{"formula": "hafnium iron platinum antimonide (Hf₂FePtSb₂)", "sg": "I4̄2d, no. 122", "case": "-1.2% biaxial strain parallel to (001)", "xc": "PBEsol", "average volume per atom [A^3/atom]": 19.3}
{"formula": "PbCdSTe", "sg": "R3m, no. 160", "case": "at p = 1 GPa", "xc": "HSE06", "average volume per atom [A^3/atom]": 26.6}
{"formula": "Ta2Se3", "sg": "P21/m", "case": "+0.75% biaxial strain in the (100) plane", "xc": "HSE06", "average volume per atom [A^3/atom]": 20.2}
{"formula": "InAlPAs", "sg": "Pmm2", "xc": "r2SCAN", "average volume per atom [A^3/atom]": 24.2}
{"formula": "CrSbBi", "sg": "C2/m", "xc": "rev-vdW-DF2", "remark": "doubtful: it relaxed to a cell whose proportions differ from the given one's by over 8%", "average volume per atom [A^3/atom]": 23.4}
{"formula": "full-Heusler LuNi₂Sn", "xc": "r2SCAN", "average volume per atom [A^3/atom]": 15.9, "experimental value": "volume 15.97 Å³/atom (diffraction)"}
{"formula": "y-YPS", "case": "-0.5% biaxial strain parallel to (010)", "xc": "PBEsol", "average volume per atom [A^3/atom]": 12.7, "experimental value": "unstrained Y2Si2O7 (P21/m): volume 12.79 Å³/atom (diffraction)"}
{"formula": "La-Co-Ir compound LaCoIr", "sg": "Imma, no. 74", "case": "at p = 5 GPa", "xc": "r2SCAN", "average volume per atom [A^3/atom]": 16.9}
{"formula": "Ga₄Sb₃As₇", "sg": "R3, no. 146", "xc": "PBEsol", "average volume per atom [A^3/atom]": 25.6}
{"formula": "strontium hafnium ruthenium oxide (Sr₂HfRuO₆)", "sg": "C2/m, no. 12", "case": "at p = 10 GPa", "xc": "SevenNet-0 (machine-learned potential)", "average volume per atom [A^3/atom]": 12.5}
{"formula": "Mn2TiS4", "sg": "Cm", "case": "-0.8% biaxial strain in the (001) plane", "xc": "PET-OMat-S (machine-learned potential)", "average volume per atom [A^3/atom]": 15.5}
{"formula": "Hf-Ag compound Hf₅Ag₃", "sg": "P4/mmm, no. 123", "xc": "PBEsol", "average volume per atom [A^3/atom]": 19.6}